ZrTi2O6 [P1] | G₀W₀@r²SCAN (with r²SCAN's spin-orbit coupling added) | calculated G0W0+SOC direct band gap 4.54 eV | calculated direct QP gap minus fundamental QP gap (G_0W_0, SOC included) 0.00 eV
Al15C8SbS8 [P1], no spin | r²SCANh | mass density 2.93 g/cm³
Ni₄GaGe [#63] | r²SCAN | mass density 8.68 g/cm³ | decomposition energy (negative if stable) 67 meV per atom | cohesive energy E_c 4.46 eV per atom | Fermi-level density of states 0.43 per eV per atom
MoCl3 [P-31c] | r²SCAN+U+rVV10 | maximum magnetic moment on an individual atom 2.13 μB | saturation magnetization 0.00 T | energy of the lowest non-ferromagnetic order relative to the ferromagnetic state -13 meV per magnetic atom
SbAsTe₃ [#160] | r²SCAN+D4 | mass density 6.26 g/cm³ | decomposition energy (negative if stable) 17 meV per atom
strontium orthovanadate (Sr₃V₂O₈) [#166] | DD-r²SCANH with spin-orbit coupling | calculated bandgap energy 6.6 eV; vs measured: optical gap = 3.85 eV (rhombohedral, fundamental absorption boundary, optical absorption)
Hf3BeN [Cmcm] | r²SCAN | magnetic moment 0.0 μB/atom
Ag₃SnTe₃ [#148] | r²SCAN+rVV10 | E_f -0.1 eV per atom
Rh8Zn5B4 [Cmmm], (010) surface | r²SCAN | work function φ 4.0 eV
chalcopyrite ZnGeSb₂, Liᵢ center | the study of a defect (r²SCAN, against HSE06's band edges) | E_form (mid-gap Fermi level, growth conditions favoring the defect) 0.57 eV | formation energy of the interstitial with the Fermi level at midgap, referenced to the pure element -0.50 eV
GaV₃O₉ [#15], element: O | an NMR calculation (GIPAW in PBEsol) | maximum span of the ¹⁷O chemical shielding tensor 965 ppm
Sm2Ga3Ge [Pmm2] | r²SCAN+rVV10 | compression modulus 87 GPa
scheelite-type NGW [#82] | r²SCAN+U+rVV10 | mass density 7.38 g/cm³ | decomposition energy (negative if stable) -33 meV per atom
MoFeB [#62] | r²SCAN | energy cost of the most favourable interchange of two atoms of different species 1.69 eV
LaNi4Zn8 [I4/mmm], (310) surface, no spin | r²SCAN | surface energy per unit area 1.3 J m-2
BaIr₂In₉ [#191] | r²SCAN+rVV10 | magnetic moment 0.0 μB/atom
(213)-oriented Sc₄Ir₃Zn surface [#139] | r²SCAN | work function φ 3.4 eV
BaMg₂O₃ [#71] | DD-r²SCANH with spin-orbit coupling | calculated bandgap energy 6.0 eV
La₂InN [#63], V_N⁰ center, N-rich | r²SCAN | E_f 3.4 eV
ScCoGe [#62] | r²SCAN | E_f -0.7 eV per atom
Sr₂F₅ [#12] | r²SCAN | average volume per atom 17 Å³/atom
ScIn [#141] | r²SCAN | average volume per atom 23 Å³/atom
niobium subcarbide (Nb₂C) [#62], (111) surface plane | r²SCAN+rVV10 | surface energy per unit area 3.2 J m-2
Cu₁₆Hg₇ReSi₈Te₂₄S₈ [#8] | r²SCAN+rVV10 | maximum magnetic moment on an individual atom 0.38 μB | saturation magnetization 0.00 T | magnitude of the spin polarisation P at the Fermi energy 0.00 % | energy of the lowest non-ferromagnetic order relative to the ferromagnetic state -4 meV per magnetic atom
Pt5PbSi [P4/mmm], (001) surface | r²SCAN | work function φ 4.2 eV
HoAuTeS [#156] | r²SCAN+rVV10 | E_f -1.1 eV per atom
CNS₂F₅ [#2] | DD-RSH-CAM | calculated E_g^dir − E_g (DD-RSH-CAM) 0.08 eV
BiMn₂O₆ [#162] | r²SCAN+rVV10 | mass density 6.96 g/cm³ | decomposition energy (negative if stable) 3 meV per atom | cohesive energy E_c 4.76 eV per atom | Fermi-level density of states 0.10 per eV per atom
calcium zinc oxysulfide (CaZnOS) [#186] | HSE | calculated E_g (direct) 4.04 eV; vs measured: band gap = 4.27 eV (powder, diffuse reflectance)
mercury(II) orthoborate (Hg₃(BO₃)₂) [#167] | HSE | calculated bandgap energy 3.9 eV
Au₃F₈ [#14] | r²SCAN+D4 | energy of exfoliation 21.1 meV/Å² | E_exf (no vdW term) 12.95 meV/Å²
LiZn₂GaSe₄ [#121] | a hybrid's calculation of manganese's light (HSE06 ΔSCF on r²SCAN+U's structure, scaled to measurement) | Mn²⁺ emission energy 2.101 eV